compound	space group	case	functional	remark	result	expt.
PdRh4Si2	R-3m	-	MACE-MPA-0 (machine-learned potential)	-	lowest optical phonon at the zone centre (negative if imaginary) 113.5 cm⁻¹	-
NbTaVN3	P3m1	pressurized to 12 GPa	DFT (LDA)	-	density of states within about 0.2 eV of the Fermi level 0.580 states/eV per atom	-
Zr4RhPdP2	Pm	-	DFT-PBEsol	-	volume 17.6 Å³/atom	-
copper zinc tin selenide	I-42m	-	DFT (r2SCAN)	-	volume 23.1 Å³/atom	volume 22.93 Å³/atom (diffraction)
Sn4CuAuNi2	P312	-	HSE12s	doubtful: it includes the strain energy of another functional's geometry	energy relative to the P-3m1 order 7.957 meV/atom	-
Cd3FeLu4	P4/mmm	-	DFT-PBEsol	-	density of states within about 0.2 eV of the Fermi level 0.679 states/eV per atom; shear modulus (Hill average) 34.12 GPa; Young's modulus (Hill average) 88.95 GPa; elastic constant C11 120.3 GPa; elastic constant C12 41.56 GPa; elastic constant C13 65.80 GPa	-
ZrAu6Al	P4/mmm	-	DFT (r2SCAN)	-	formation energy -0.24 eV/atom	-
AlNaSe2	I-42d	constrained to the AgAlSe2 lattice	DFT (r2SCAN)	-	computed band gap 3.78 eV	-